When AgNi2AlTe4 (#121) (on the lattice of AgZn2AlTe4) is calculated with LDA, the near-Fermi-level density of states (DOS, window half-width ≈ 0.2 eV) is 0.753 states/eV per atom.

We ran HSE06+D3 on C3H9ClSi (#11) and found that its lattice constant a is 6.270 Å, its lattice parameter b is 7.626 Å, its lattice parameter c is 6.554 Å, its mass density is 1.152 g cm⁻³, its mean NN distance is 1.218 Å and its cell angle beta (conventional cell) is 91.43 deg. In experiments on it, a = 6.292, b = 7.735, c = 6.745 Å (single crystal, 157 K, single-crystal X-ray diffraction, on the paper's own axes).

We ran PBEsol on CrSn (#19) and found that its near-Fermi-level density of states (DOS, window half-width ≈ 0.2 eV) is 0.836 states/eV per atom and its largest on-site spin moment is 2.391 μ_B.

We ran HSE06+BSE on Mg2AsN3 (#36) (+2.25% shear strain between [100] and [001]) and found that its optical reflectance for 589 nm light is 15.10 % and its index of refraction n for 589 nm light is 2.271.

We ran PET-OMAD-S+D3(BJ) (machine-learned potential) on C6H3I3 (#15) and found that its V/N is 17 Å³ per atom.

We ran PET-OMat-S (machine-learned potential) on Mn3Fe (#194) and found that its V/N is 11 Å³ per atom.

When Sr3MoS6 (#12) is calculated with PET-MAD-S 1.6 (machine-learned potential) (remark: without LO-TO splitting), the maximum zone-center phonon frequency (no LO-TO splitting) is 412 cm⁻¹.

We ran PET-OMat-S (machine-learned potential) on Ta2Nb2Ir5 (#71) and found that its isotropic shear modulus μ (Hill approximation) is 112.2 GPa, its polycrystalline Young's modulus (Hill) is 294.0 GPa, its Poisson's ratio (Voigt–Reuss–Hill average) is 0.311, its isotropic aggregate V_P is 4.864 km s⁻¹, its v_t (polycrystal) is 2.549 km s⁻¹ and its Debye temperature from elastic constants is 335.9 K.